How well do first-principles methods describe bonshtedtite (Na3Fe(CO3)(PO4))?

Density
- experiment: 2.95 g/cm³ (bonshtedtite, specific gravity)
- experiment: 3.05 g/cm³ (bonshtedtite, X-ray cell)
- calculated, r2SCAN+U: 3.07 g/cm³

Volume
- experiment: 11.75 Å³/atom (300 K, diffraction)
- experiment: 11.69 Å³/atom (diffraction)
- calculated, r2SCAN+U: 11.64 Å³/atom